Calculated properties

compound  space group  case  method  remark  theoretical band-gap energy [eV]  measured
Zr4Co4ZnAg  C2/m  -  HSE06  -  0.00  -
TaZn3  P4/mmm  -  HSE06  -  0.00  -
Zr$_3$SnH  Pm$\bar{3}$m  using the Ti$_3$SnH cell parameters  PBEsol  -  0.00  -
wurtz-kesterite Cu$_2$ZnSiS$_4$  -  -  r²SCAN+D4  -  2.20  Cu2ZnSiS4 (orthorhombic, wurtzite-derived, Pmn21): band gap 3.25 eV
CaO$_2$  Pna2$_1$  -  MN12-SX  -  6.12  -
Ta2TiN3  Cm  -  HSE06  -  0.00  -
CdAlGaSe$_3$Te  P1  ε$_{biax}$ = -1.5% in the (100) plane  r2SCAN  -  2.16  -
Cd$_4$SnGeO$_8$  C2/m  ε$_{biax}$ = +0.5% in the (010) plane  HSE12  -  2.33  -
Sr$_4$PbTe$_3$Se$_2$  Cm  -  SOGGA11  -  2.03  -
RbBeBr$_3$  Cmc2$_1$  -  DD-RSH-CAM  -  7.43  -
ScAl$_2$N$_3$  Immm  -  r²SCANh  -  2.51  -
WMo$_2$CoRu  Fmm2  -  PBEsol+DMFT  -  0.00  -
Li2SrCaSb2  P-3m1  -  PBE0  -  1.63  -
Mg$_2$Cd$_3$S$_3$Se$_2$  R3m  ε$_{biax}$ = -3% in the (0001) plane  HSE03  -  1.59  -
La3Y3InGa2Ge3  C2  -1.5% biaxial strain in the (001) plane  HISS  -  0.00  -
SrNi$_2$As$_2$  I4/mmm  -  HSE06  doubtful: it relaxed to a cell whose proportions differ from the given one's by over 8%  0.00  band gap 0 eV (a metal, no gap)
ordered MgSe$_{0.25}$Te$_{0.75}$  R3m  using the Mg$_4$STe$_3$ cell parameters  DD-r²SCANH+SOC  -  3.40  -
Li$_2$GeMoN$_4$  I$\bar{4}$  ε$_{biax}$ = -1% in the (001) plane  HSE06  -  2.84  -
HgCd$_2$S$_2$Se  R3m  -  r²SCAN+D3(BJ)-ATM  -  0.47  -
Sc$_6$Ga$_2$C  Fm$\bar{3}$m  using the Sc$_6$Ga$_2$O cell parameters  HSE06  -  0.00  -
NbGe$_2$  I4/mmm  using the VGe$_2$ cell parameters  PBEsol  -  0.00  unstrained NbGe2 (CrSi2 type, P6222): band gap 0 eV (metallic, no gap)
Ag2SbOF5  Imm2  -  HSE06  -  3.10  -
Al  Fm-3m  +2.25% shear strain between [001] and [110]  HSE12s  -  0.00  unstrained Al (Fm-3m): band gap 0 eV (a metal, no gap)
Ca$_5$SeS$_3$Te  Cm  -  r²SCAN+D4  -  2.42  -